Simulation summary

With PBEsol, we obtain for Ga6Co5 (Immm) a modulus of rigidity (G) of 86 GPa and a Young's modulus (Y) of 223 GPa. Calculations on GaGeBr (Cmcm) with r2SCAN yield an average volume per atom of 27.7 A^3/atom. With r2SCAN, we obtain for cerium arsenide (Fm-3m) an average volume per atom of 28.2 A^3/atom. When it is measured, the volume is 27.82 Å³/atom (diffraction). With PBEsol, with HSE06's band energies, we obtain for chalcopyrite SnBeP2 a ρ_acoustic/ρ_total for holes, to the nearest 5% of 10 %, a hole transport lifetime τtr of 100 fs, a mobility of holes in the c direction for tetragonal, trigonal or hexagonal symmetry of 380 cm²/Vs, a μh (best axis, full matrix elements) of 450 cm²/Vs, an absolute value of the Seebeck coefficient S at p = 10¹⁸ cm⁻³ (p-type, same model) of 380 μV/K and a hole DOS effective mass from the HSE06 band structure of 0.46 m_0.